compound	symmetry	case	theory	remark	result	experiment
Mn3Fe9Co4 intermetallic	Pmmm	-	MEAM (force field)	-	shear modulus (VRH average) 77.06 GPa; aggregate Young's modulus Y (VRH) 203.1 GPa; ν (Hill average) 0.318; polycrystalline longitudinal sound velocity 6.008 km s⁻¹; polycrystalline transverse sound velocity 3.106 km s⁻¹; θ_D^el 455.5 K	-
indium gallium oxide (InGaO3)	C2/m	at 8 GPa	GGA-PBEsol	-	effective mass of electrons 0.20 m0	-
chromium telluride (Cr5Te8)	P-3m1	-	GGA-PBEsol	doubtful: it includes the strain energy of another functional's geometry	formation energy per atom -0.1 eV atom⁻¹	-
Zr2OsCu	P4/mmm	-1.6% uniaxial strain along [110]	GGA-PBE	-	strain energy per atom 2.271 meV/atom; tension-positive uniaxial stress -2.563 GPa	-
Al5Ga3Te4Se4	-	sheet, -1.6% biaxial strain in its plane	PET-OMat-S (machine-learned potential)	-	strain energy per atom 4.318 meV/atom; mean in-plane 2D stress (positive = tensile) -1.304 N/m	-
magnesium oxide (MgO)	-	-	LDA	-	calculated band-gap energy 4.7 eV	band gap = 7.8 eV (magnesia)
Mn2VSbS5	-	2D slab	GGA-PBEsol	doubtful	workfunction 5.4 eV	-
HfTa2MoC4	R3m	-3% uniaxial strain along [1-100]	WC	-	calculated band-gap energy 0.0 eV	-
lead telluride (PbTe)	Pm-3m	-	GGA-PBE	-	ρ 8.723 g cm⁻³; average nearest-neighbor distance ⟨d_NN⟩ 3.459 Å; a 3.994 Å; mean Pb-site bond distance (CN = 8) 3.459 Å	PbTe (Fm-3m): density = 8.16 g/cm³ (300 K)
ScGaAlN3	I4mm	-	PET-MAD-S 1.6+D3(BJ) (machine-learned potential)	-	shear modulus (VRH average) 167.4 GPa; aggregate Young's modulus Y (VRH) 404.7 GPa; elastic tensor component C11 486.0 GPa; elastic tensor component C12 52.65 GPa; elastic tensor component C13 154.6 GPa; elastic tensor component C33 390.4 GPa	-
Ni4GeSi3	Pm	+1% uniaxial strain along [010]	r²SCAN	-	electronic density of states near the Fermi level (within about 0.2 eV) 0.251 states/eV per atom	-
Pd	Fm-3m	-	MEAM (force field)	-	shear modulus (VRH average) 49.76 GPa; aggregate Young's modulus Y (VRH) 137.6 GPa; elastic tensor component C11 234.7 GPa; elastic tensor component C12 176.8 GPa; elastic tensor component C44 71.53 GPa	shear modulus = 43 GPa (polycrystal), Young's modulus = 112 GPa, C11 = 234.1 GPa (0 K, adiabatic), C12 = 177.1 GPa (single crystal, 293 K, ultrasonic), C44 = 71.2 GPa (0 K, low-temperature limit)
ordered Si0.5Sn0.5	I-4m2	-	GGA-PBEsol	-	a 5.299 Å; c-axis length 2.990 Å; ρ 5.806 g cm⁻³; average nearest-neighbor distance ⟨d_NN⟩ 2.753 Å	-
calcium cadmium arsenide (CaCd2As2)	P-3m1	-1.5% biaxial strain in the (0001) plane	GGA-PBE	-	(0001) out-of-plane strain 1.040 %	-
SrPbDySbO6	F-43m	-	GGA-PBE	-	cell volume per atom 15 Å³ per atom	-
ordered W0.25Mo0.75SSe	Pm	+2% biaxial strain in the (001) plane	rev-vdW-DF2	-	maximum distance from S to its first-shell neighbors 2.440 Å; (001) out-of-plane strain -0.880 %	-